DFT (LDA) gives a nanosheet of Janus SSeSn (P3m1) (3 ML) (remark: doubtful) an electron affinity of 5.85 eV.

DFT-PBE gives trigonal LuNi3Sb3Y2 (P3m1) a lowest optical phonon at the zone centre (negative if imaginary) of 75.82 cm⁻¹.

DFT (LDA) predicts that a NaCl-type stannous telluride(110) slab (9.0 Å thick film) has a calculated smallest direct gap of 0.602 eV. In experiments on bulk SnTe (NaCl type, Fm-3m), the band gap is 0.18 eV (at L).

MACE-MPA-0 (machine-learned potential) predicts that the (010) surface of In2GaPAs2 (Imm2) (8.3 Å film) has a surface energy of 0.50 J/m².

r2SCAN+SOC gives a tetragonal AgAl3La(100) slab (I4mm) (10.9 Å thick film) a density of states within about 0.2 eV of the Fermi level of 0.465 states/eV per atom.

PBE+D3(BJ) gives a nanosheet of monoclinic Mo2S6W (Cm) (2 ML) a mean distance to the nearest neighbour of 2.401 Å, a height between the outermost atoms of 9.180 Å and a mean spacing of the layers of 6.040 Å.

DFT-PBEsol predicts that an orthorhombic AuPdSn8(010) slab (C222) (11.7 Å thick film) (remark: doubtful) has a density of states within about 0.2 eV of the Fermi level of 0.447 states/eV per atom.

DFT-PBE predicts that a CrB-type vanadium monoboride(001) slab (10.4 Å thick film) has a mean distance to the nearest neighbour of 1.979 Å, a distance between the film's outermost nuclei of 8.791 Å and a shortest distance between two atoms of 1.738 Å.

DFT-PBE gives an orthorhombic CGe3Pb2SiSn(010) slab (Amm2) (8.3 Å thick film) a work function of 4.32 eV.

DFT-PBE gives K3ScV2O8 (P-3m1) a volume of 15.9 Å³ per atom. In the lab, it shows a volume of 15.36 Å³/atom (293 K, diffraction).

DFT (LDA) predicts that a nanosheet of GaIn2Sb3Te9 has a formation energy of -0.12 eV per atom.

DFT (LDA) predicts that a sheet of δ-GaSe (P63mc) (1 layer) has an ionization energy of 5.84 eV. As measured, GaSe (phase not stated) has an ionisation energy of 5.4 eV.

RPBE+D3 gives a trigonal barium silicide(11-20) slab (P-3m1) (10.1 Å thick film) a density of states within about 0.2 eV of the Fermi level of 0.315 states/eV per atom.

WC predicts that vanadium on the Mo site in orthorhombic ordered W0.5Mo0.5O3 (Amm2) (on 1 of 4 sublattice sites) (remark: doubtful: it includes the strain energy of another functional's geometry) has a substitution energy of 0.52 eV.

PET-OMAD-S (machine-learned potential) gives monoclinic ordered HgAl1.5In0.5Se4 (C2) a transverse speed of sound in a polycrystal of 1.851 km/s and an elastic Debye temperature of 207.0 K.

DFT-PBE gives L12 Ni3Pt (Pm-3m) a density of states within about 0.4 eV of the Fermi level of 1.507 states/eV per atom, a spin polarisation near the Fermi level of -56.37 % and a largest spin moment on one atom of 0.726 μB.

DFT-PBE predicts that the (010) surface of Al5InAs6 (Cm) (12.2 Å film) (remark: doubtful: it includes the strain energy of another functional's geometry) has a surface energy of 0.70 J/m².

DFT (LDA) gives Li4Zn4AsP3 (P-43m) a lattice constant a of 5.656 Å.

DFT-PBE predicts that a slab cut parallel to the (110) plane of PdZnZr2 (thickness ≈ 10 Å) has a work function of 4.20 eV.

DFT-r2SCAN predicts that tetragonal ordered PbSe0.5S0.5 (P4/mmm) has a bulk modulus of 54 GPa.

WC gives a ferroelectric lithium metatantalate(11-20) slab (7.7 Å thick film) an ionization energy of 6.87 eV.

GFN1-xTB (tight binding) predicts that Al3InP2AsSb (Pmm2) has a highest zone-centre vibration of the computed cell of 432.4 cm⁻¹ and an energy of mixing from In4P2AsSb and Al4P2AsSb in the Pmm2 structure of -213.9 meV/atom.

DFT-PBEsol predicts that monoclinic ordered AlIn0.5Ga1.5As2N (Cm) has a longitudinal speed of sound in a polycrystal of 5.478 km/s, a transverse speed of sound in a polycrystal of 3.036 km/s and an elastic Debye temperature of 379.1 K.

PBE+D3(BJ) predicts that a nanosheet of 1T-hafnium(IV) selenide (P-3m1) (3 ML) has an ionization energy of 5.44 eV.

DFT-PBE gives AlWCN (P3m1) a density of states within about 0.2 eV of the Fermi level of 0.247 states/eV per atom, a mean Fermi velocity of 3.941 10⁵ m/s, a shear modulus (Hill average) of 75.56 GPa, a Young's modulus (Hill average) of 202.5 GPa, an elastic constant C11 of 347.3 GPa and an elastic constant C12 of 149.9 GPa.

DFT-PBE predicts that cubic AlCo2Fe (Fm-3m) has a density of states within about 0.4 eV of the Fermi level of 0.413 states/eV per atom and a largest spin moment on one atom of 2.745 μB. Measurements on CoFe0.5Al0.5 (Pm-3m) find an ordered moment of 2.68 μB (film, 10 nm, for Fe, 300 K, XMCD sum rules).

DFT-PBE predicts that a neutral O vacancy in Ba2ZrTiO6 (Fm-3m) (30-atom cell) (remark: doubtful: the moment doesn't fit the electron count, so bands are partly filled on this k-mesh) has a net spin moment of the cell of 1.262 μB and a largest spin moment on one atom of 0.253 μB.

DFT-PBEsol predicts that rhombohedral ordered In0.5Al1.5O3 (R3) has a formation energy of -2.68 eV per atom.

DFT-PBE gives a nanosheet of CSi7 an ionization energy of 4.70 eV.

DFT-PBEsol gives Ga4Al3InO12 (R3) (remark: doubtful) a hole mass (harmonic mean over directions) of 2.977 m_e.

DFT-PBEsol gives Cs2FI (P4/mbm) a formation energy of -2.13 eV per atom.

DFT-PBEsol predicts that a trigonal AlGa2P3(11-20) slab (P3m1) (5.8 Å thick film) has an ionization energy of 5.57 eV.